{"compound": "copper (Cu)", "space_group": "Fm-3m", "system": "(3 3 -1) face, unreconstructed, vicinal to (110)", "method": "RPBE on rescaled PBEsol geometries", "remark": "not checked against measurements", "WF [eV]": 4.3}
{"compound": "Pt", "space_group": "Fm-3m", "system": "(557) surface, unreconstructed, vicinal to (111)", "method": "PBEsol", "remark": "not checked against measurements", "WF [eV]": 5.8, "measured": "Pt (fcc, Fm-3m): work function = 5.5 eV (polycrystal)"}
{"compound": "AlCu", "space_group": "C2/m", "system": "(201) surface, outer planes as cut: AlCu/Al/Al/Al2Cu at depths of 0.0/0.1/0.8/1.6 Å, axes: 12.1 × 4.1 × 6.9 Å", "method": "optB88-vdW//rev-vdW-DF2", "remark": "not checked against measurements", "WF [eV]": 4.7}
{"compound": "cobalt disilicide (CoSi2)", "system": "(111) surface, fluorite structure, unreconstructed, terrace ending in a whole Si-Co-Si layer", "method": "r2SCAN+rVV10 on rescaled PBEsol geometries", "remark": "not checked against measurements", "WF [eV]": 5.3}
{"compound": "scandium trialuminide (Al3Sc)", "system": "(132) surface, L12 structure, unreconstructed, vicinal to (111), second lowest-energy edge termination in PBEsol at midway chemical potentials, whose least coordinated atom is Al with 6 neighbours, with 0.33 fewer Sc atoms per period than the crystal and its terraces would have", "method": "r2SCAN+rVV10 on rescaled PBEsol geometries", "remark": "not checked against measurements", "WF [eV]": 4.5}
{"compound": "PdAl", "space_group": "P213", "system": "(210) surface, outer planes as cut: AlPd/AlPd/Pd/Al at depths of 0.0/1.5/1.7/1.8 Å", "method": "rev-vdW-DF2", "remark": "not checked against measurements", "WF [eV]": 4.4}
{"compound": "tungsten disilicide (WSi2)", "space_group": "I4/mmm", "system": "(112) surface, C11b structure, 15.7 Å slab, relaxed in the 1×1 cell, cut between atomic planes 0.67 Å apart, with Si outermost on both sides", "method": "r2SCAN", "WF [eV]": 4.8, "measured": "WSi2 (I4/mmm): work function = 4.7 eV (300 K)"}
{"compound": "Mo(110) surface alloy with 25 at.% Si in the outermost layer", "method": "r2SCAN+rVV10", "remark": "the added element's arrangement is assumed", "WF [eV]": 4.5}
{"compound": "ruthenium metal (Ru)", "space_group": "P63/mmc", "system": "(10-12) surface, unreconstructed, terrace ending in a close pair of planes, vicinal to (10-11), second lowest-energy edge termination in PBEsol, whose least coordinated atom is Ru with 7 neighbours", "method": "r2SCAN+rVV10 on rescaled PBEsol geometries", "remark": "not checked against measurements; run without spin, though a magnetic state lies lower", "WF [eV]": 4.6, "measured": "Ru (hcp, P63/mmc): work function = 4.52 eV (photoelectric)"}
{"compound": "scandium monosilicide (ScSi)", "space_group": "Cmcm", "system": "(110) surface, outer planes as cut: Sc/Sc/Si/Si at depths of 0.0/1.0/2.1/2.7 Å, axes: 4.0 × 9.9 × 3.7 Å", "method": "rev-vdW-DF2", "remark": "not checked against measurements", "WF [eV]": 3.6}
{"compound": "titanium mononitride (TiN)", "space_group": "Fm-3m", "system": "(113) surface, unreconstructed, vicinal to N-ended (111), second lowest-energy edge termination in PBEsol at midway chemical potentials, whose least coordinated atom is Ti with 3 neighbours, with 1.3 fewer N atoms per period than the crystal and its terraces would have", "method": "PBEsol", "remark": "not checked against measurements", "WF [eV]": 3.4, "measured": "TiN (Fm-3m): work function = 3.75 eV"}
{"compound": "tantalum trialuminide (Al3Ta)", "space_group": "I4/mmm", "system": "(211) surface, outer planes as cut: Al/Al/Al/Ta at depths of 0.0/0.4/0.8/1.3 Å, axes: 3.8 × 3.8 × 8.6 Å", "method": "RPBE//rev-vdW-DF2", "remark": "not checked against measurements", "WF [eV]": 4.1, "measured": "Al3Ta (phase not stated): work function = 3 eV (1500 K, approximate)"}
{"compound": "bare tetragonal W2N(001), of the β-Mo2N type", "system": "in the lower form that is left once adsorbed H2S is removed", "method": "r2SCAN+rVV10", "remark": "the clean slab may have lower forms; the surface is metastable, as it has a lower form", "WF [eV]": 3.9}
{"compound": "hafnium monosilicide (HfSi)", "space_group": "Pnma", "system": "(111) surface, outer planes as cut: Si/Hf/Si/Hf at depths of 0.0/0.7/0.8/1.1 Å, axes: 6.9 × 3.8 × 5.2 Å", "method": "rev-vdW-DF2", "remark": "not checked against measurements", "WF [eV]": 4.4}
{"compound": "zirconium trialuminide (ZrAl3)", "space_group": "I4/mmm", "system": "(103) surface, outer planes as cut: Al/Al/Zr/Al at depths of 0.0/0.4/0.8/1.2 Å, axes: 4.0 × 4.0 × 17.3 Å", "method": "rev-vdW-DF2", "remark": "not checked against measurements", "WF [eV]": 3.9, "measured": "ZrAl3 (phase not stated): work function = 3.31 eV (1400 K, approximate)"}
{"compound": "ruthenium aluminide (RuAl)", "space_group": "Pm-3m", "system": "(110) surface, 16.9 Å slab, relaxed in the 1×1 cell, cut between atomic planes 2.11 Å apart, with Ru and Al outermost on both sides", "method": "r2SCAN", "remark": "r2SCAN probably overstates the clean faces' magnetism", "WF [eV]": 4.8}
{"compound": "titanium monocarbide (TiC)", "space_group": "Fm-3m", "system": "(111) surface, 17.5 Å slab, with a stepped cut in a cell of 6.12 × 6.12 Å at 60°", "method": "r2SCAN", "remark": "r2SCAN probably overstates the clean faces' magnetism", "WF [eV]": 5.0, "measured": "work function = 4.7 eV ((111) face)"}
{"compound": "nickel monoaluminide (NiAl)", "space_group": "Pm-3m", "system": "(6 -1 1) face, unreconstructed, vicinal to Al-ended (100), third lowest-energy edge termination in PBEsol at midway chemical potentials, whose least coordinated atom is Al with 4 neighbours, with 1 more Al atom per period than the crystal and its terraces would have", "method": "RPBE on rescaled PBEsol geometries", "remark": "not checked against measurements", "WF [eV]": 4.1}
{"compound": "vanadium trialuminide (VAl3)", "space_group": "I4/mmm", "system": "(211) surface, outer planes as cut: Al/V/Al/Al at depths of 0.0/0.4/0.8/1.2 Å, axes: 3.8 × 3.8 × 8.3 Å", "method": "r2SCAN+rVV10//rev-vdW-DF2", "remark": "not checked against measurements", "WF [eV]": 4.1}
{"compound": "nickel disilicide (NiSi2)", "system": "(021) surface, fluorite structure, unreconstructed, terrace ending in a whole Si-Ni-Si layer, vicinal to (111), lowest-energy edge termination in PBEsol at midway chemical potentials, whose least coordinated atom is Si with 6 neighbours, with 1 more Si atom per period than the crystal and its terraces would have", "method": "RPBE on rescaled PBEsol geometries", "remark": "not checked against measurements", "WF [eV]": 4.7}
{"compound": "Ni2Si", "space_group": "Pnma", "system": "(010) surface, axes: 5.0 × 3.7 × 7.0 Å", "method": "optB88-vdW//rev-vdW-DF2", "remark": "not checked against measurements", "WF [eV]": 5.2, "measured": "Ni2Si (Pnma): work function = 4.79 eV (polycrystal)"}
{"compound": "Ir(111) with Sn in a quarter of its top layer", "method": "r2SCAN+rVV10", "remark": "the program warned about an electronic state; the added element's arrangement is assumed", "WF [eV]": 4.9}
{"compound": "Rh2Si", "space_group": "Pnma", "system": "(110) surface, outer planes as cut: Si/Si/Rh/Rh at depths of 0.0/0.2/0.4/0.8 Å, axes: 5.5 × 3.9 × 7.4 Å", "method": "rev-vdW-DF2", "remark": "not checked against measurements", "WF [eV]": 4.8}
{"compound": "platinum silicide (PtSi)", "space_group": "Pnma", "system": "(010) surface, axes: 5.7 × 3.6 × 6.0 Å", "method": "r2SCAN+rVV10//rev-vdW-DF2", "remark": "not checked against measurements", "WF [eV]": 5.0, "measured": "PtSi (Pnma): work function = 5.4 eV (300 K)"}
{"compound": "zirconium disilicide (ZrSi2)", "space_group": "Cmcm", "system": "(111) surface, outer planes as cut: Si/Zr/Zr/Si at depths of 0.0/0.1/0.9/1.0 Å, axes: 3.7 × 14.8 × 3.7 Å", "method": "rev-vdW-DF2", "remark": "not checked against measurements", "WF [eV]": 4.1, "measured": "ZrSi2 (Cmcm): work function = 3.9 eV (approximate mid-value of reported values)"}
{"compound": "Co", "space_group": "P63/mmc", "system": "(01-18) surface, unreconstructed, vicinal to (0001)", "method": "LDA on rescaled PBEsol geometries", "remark": "not checked against measurements", "WF [eV]": 5.1, "measured": "Co (phase not stated): work function = 5 eV (clean surface in vacuum)"}
{"compound": "iridium monosilicide (IrSi)", "space_group": "Pnma", "system": "(201) surface, outer planes as cut: Si/Ir/IrSi/IrSi at depths of 0.0/0.4/0.6/1.6 Å, axes: 5.6 × 3.3 × 6.3 Å", "method": "rev-vdW-DF2", "remark": "not checked against measurements", "WF [eV]": 5.0, "measured": "IrSi (Pnma): work function = 5.08 eV (photoemission in UHV)"}
{"compound": "copper dialuminide (CuAl2)", "space_group": "I4/mcm", "system": "(100) surface, outer planes as cut: Al2/Al2/Cu2/Al2 at depths of 0.0/1.1/2.1/3.0 Å, axes: 6.0 × 6.0 × 4.9 Å", "method": "RPBE//rev-vdW-DF2", "remark": "not checked against measurements", "WF [eV]": 4.3}
{"compound": "molybdenum disilicide (MoSi2)", "space_group": "I4/mmm", "system": "(101) surface, outer planes as cut: Si/Si/Mo/Si at depths of 0.0/1.0/2.0/3.0 Å, axes: 3.2 × 3.2 × 7.9 Å", "method": "optB88-vdW//rev-vdW-DF2", "remark": "not checked against measurements", "WF [eV]": 5.8, "measured": "MoSi2 (I4/mmm): work function = 4.73 eV"}
{"compound": "titanium monosilicide (TiSi)", "space_group": "Pnma", "system": "(210) surface, outer planes as cut: Si2/Si2/Ti2/Ti2 at depths of 0.0/1.6/1.8/2.3 Å, axes: 6.5 × 3.6 × 5.0 Å", "method": "optB88-vdW//rev-vdW-DF2", "remark": "not checked against measurements", "WF [eV]": 5.2}
{"compound": "one layer of pseudomorphic Ru on Ta(110)", "method": "RPBE", "remark": "the clean slab's structure differs between functionals; the added element's arrangement is assumed", "WF [eV]": 4.2}
{"compound": "Pt_ML/W(110) (pseudomorphic)", "method": "RPBE", "remark": "the added element's arrangement is assumed", "WF [eV]": 4.7}